First-principles data

| compound | symmetry | system | method | remark | result | measured |
|---|---|---|---|---|---|---|
| tetragonal FeRhNi2 intermetallic | P4/mmm, No. 123 | - | DFT-PBEsol | - | density of states N(E) averaged over approximately E_F ± 0.2 eV 0.843 states/eV per atom; Fermi velocity averaged over the Fermi surface 3.157 10⁵ m/s; spin polarisation near the Fermi level -12.38 %; isotropic shear modulus μ (Hill approximation) 108.1 GPa; Young's modulus (Voigt–Reuss–Hill average) 280.1 GPa; elastic constant C11 309.9 GPa | - |
| PuNTe | P4/nmm | +3% biaxial strain in the (001) plane, other dimensions held | DFT-HSE06 | - | density of states N(E) averaged over approximately E_F ± 0.2 eV 0.386 states/eV per atom; spin polarisation near the Fermi level 8.73 %; largest local magnetic moment (spin contribution) 3.702 μ_B | - |
| hexagonal lanthanum palladium arsenide LaPdAs | P-6m2, No. 187 | - | LDA (VWN) | - | density of states N(E) averaged over approximately E_F ± 0.2 eV 0.324 states/eV per atom; Fermi velocity averaged over the Fermi surface 3.316 10⁵ m/s | - |
| orthorhombic La4Ir3Zn intermetallic | Pmm2, No. 25 | +4.5% uniaxial strain along [100], other dimensions held | SG4 | - | density of states N(E) averaged over approximately E_F ± 0.2 eV 0.680 states/eV per atom; energy difference ΔE with respect to the unstrained lattice 15.14 meV per atom; uniaxial stress σ (positive in tension) 4.475 GPa | - |
| FeCoNi2B4 | Pm | -1.5% uniaxial strain along [100] | DFT-r2SCAN | - | density of states N(E) averaged over approximately E_F ± 0.2 eV 0.382 states/eV per atom; energy difference ΔE with respect to the unstrained lattice 2.173 meV per atom; uniaxial stress σ (positive in tension) -6.094 GPa | - |
| orthorhombic strontium copper oxide Sr2Cu3O5 | Cmmm, No. 65 | - | DFT-HSE06 | - | density of states N(E) averaged over approximately E_F ± 0.2 eV 0.251 states/eV per atom | - |
| CaRuC | P4/nmm | - | DFT (LDA) | - | density of states N(E) averaged over approximately E_F ± 0.2 eV 0.444 states/eV per atom | - |
| PuIn2 | P6/mmm | - | DFT-r2SCAN | not the ground state; doubtful: it relaxed to a cell whose proportions differ from the given one's by over 8% | density of states N(E) averaged over approximately E_F ± 0.2 eV 1.208 states/eV per atom; Fermi velocity averaged over the Fermi surface 2.377 10⁵ m/s; spin polarisation near the Fermi level 57.92 %; largest local magnetic moment (spin contribution) 5.613 μ_B | - |
| hexagonal manganese mercury gallium carbide Mn4HgGaC2 | P-6m2, No. 187 | spins ferromagnetic | AM05 | - | density of states N(E) averaged over approximately E_F ± 0.2 eV 0.528 states/eV per atom; spin polarisation near the Fermi level -16.88 %; largest local magnetic moment (spin contribution) 2.157 μ_B | - |
| δ-Pd2Al3 | - | +3.38% shear strain between [0001] and [11-20] | DFT-r2SCAN | - | density of states N(E) averaged over approximately E_F ± 0.2 eV 0.214 states/eV per atom; energy difference ΔE with respect to the unstrained lattice 3.953 meV per atom; tangential stress 2.385 GPa | - |
| hexagonal nickel telluride Ni2Te | P6_3/mmc, No. 194 | - | DFT (LDA) | - | density of states N(E) averaged over approximately E_F ± 0.2 eV 0.808 states/eV per atom | - |
| C38-type MnAlGe | - | +0.5% uniaxial strain along [100] | DFT-r2SCAN | - | density of states N(E) averaged over approximately E_F ± 0.2 eV 0.331 states/eV per atom; spin polarisation near the Fermi level 45.76 %; largest local magnetic moment (spin contribution) 2.594 μ_B | unstrained MnAlGe (P4/nmm): ordered moment 1.4 μB (powder, for Mn, neutron diffraction) |